Simulation summary

Calculations on tungsten aluminium boride MAB phase with r2SCAN (remark: without LO-TO splitting) yield a maximum zone-center phonon frequency (no LO-TO splitting) of 749 cm⁻¹.

With r2SCAN+rVV10, we obtain for MgBi4S7 (Cm) (remark: has imaginary modes; without LO-TO splitting) a maximum zone-center phonon frequency (no LO-TO splitting) of 338 cm⁻¹.

Calculations on Ag2BaGeS4 (I222) with r2SCAN (remark: without LO-TO splitting) yield a maximum zone-center phonon frequency (no LO-TO splitting) of 384 cm⁻¹.

Calculations on titanium(IV) pyrophosphate (TiP2O7) (Pa-3) with r2SCAN (remark: without LO-TO splitting) yield a maximum zone-center phonon frequency (no LO-TO splitting) of 1295 cm⁻¹.

With r2SCAN, we obtain for PdNa2H4 (I4/mmm) (remark: without LO-TO splitting) a maximum zone-center phonon frequency (no LO-TO splitting) of 1912 cm⁻¹.

With r2SCAN+U, we obtain for NiSn(BO3)2 (R-3) (remark: without LO-TO splitting) a maximum zone-center phonon frequency (no LO-TO splitting) of 1248 cm⁻¹.

With r2SCAN+U, we obtain for MoYSr2O6 (C2/m) (remark: without LO-TO splitting) a maximum zone-center phonon frequency (no LO-TO splitting) of 789 cm⁻¹.

With r2SCAN+rVV10, we obtain for TaTlSe3 (Pnma) (remark: has imaginary modes; without LO-TO splitting) a maximum zone-center phonon frequency (no LO-TO splitting) of 280 cm⁻¹.

Calculations on CoCaN (P4/mmm) with r2SCAN+U (remark: without LO-TO splitting) yield a maximum zone-center phonon frequency (no LO-TO splitting) of 775 cm⁻¹.

With r2SCAN+rVV10, we obtain for Ba2HfS4 (I4/mmm) (remark: without LO-TO splitting) a maximum zone-center phonon frequency (no LO-TO splitting) of 370 cm⁻¹.

With r2SCAN, we obtain for Zn3Sr2O5 (Immm) (remark: has imaginary modes; without LO-TO splitting) a maximum zone-center phonon frequency (no LO-TO splitting) of 610 cm⁻¹.

With r2SCAN, we obtain for PtZrSi (Pnma) (remark: without LO-TO splitting) a maximum zone-center phonon frequency (no LO-TO splitting) of 381 cm⁻¹.

With r2SCAN, we obtain for BiLuO3 (R-3) (remark: without LO-TO splitting) a maximum zone-center phonon frequency (no LO-TO splitting) of 572 cm⁻¹.

Calculations on MnB2S4O16 (P21/c) with r2SCAN+U (remark: without LO-TO splitting) yield a maximum zone-center phonon frequency (no LO-TO splitting) of 1397 cm⁻¹.

With r2SCAN, we obtain for Bi3O5 (C2/m) (remark: has imaginary modes; without LO-TO splitting) a maximum zone-center phonon frequency (no LO-TO splitting) of 544 cm⁻¹.

With r2SCAN+U, we obtain for lithium cobalt fluorosulfate (LiCo(SO4)F) (P-1) (remark: without LO-TO splitting) a maximum zone-center phonon frequency (no LO-TO splitting) of 1175 cm⁻¹.

With r2SCAN, we obtain for U3Sr4BaO14 (Cmce) (remark: has imaginary modes; without LO-TO splitting) a maximum zone-center phonon frequency (no LO-TO splitting) of 766 cm⁻¹.

With r2SCAN+U, we obtain for CoBaO2 (P3121) (remark: without LO-TO splitting) a maximum zone-center phonon frequency (no LO-TO splitting) of 627 cm⁻¹.

With r2SCAN, we obtain for caesium pertechnetate (CsTcO4) (Pnma) (remark: without LO-TO splitting) a maximum zone-center phonon frequency (no LO-TO splitting) of 961 cm⁻¹.

Calculations on MoSnCrO6 (P42nm) with r2SCAN+U (remark: without LO-TO splitting) yield a maximum zone-center phonon frequency (no LO-TO splitting) of 790 cm⁻¹.

With r2SCAN, we obtain for EuAl3(BO3)4 (C2) (remark: without LO-TO splitting) a maximum zone-center phonon frequency (no LO-TO splitting) of 1373 cm⁻¹.

With r2SCAN+U, we obtain for CuCo2(PO4)2 (P-1) (remark: without LO-TO splitting) a maximum zone-center phonon frequency (no LO-TO splitting) of 1088 cm⁻¹.

With r2SCAN, we obtain for Hg-1223 (Hg1223) (remark: without LO-TO splitting) a maximum zone-center phonon frequency (no LO-TO splitting) of 638 cm⁻¹.

With r2SCAN, we obtain for Ag2MoO4 (Fd-3m) (remark: without LO-TO splitting) a maximum zone-center phonon frequency (no LO-TO splitting) of 866 cm⁻¹. Measurements on Ag2MoO4 (Fd-3m) find a highest zone-centre phonon of 873 cm⁻¹ (powder, micro-Raman).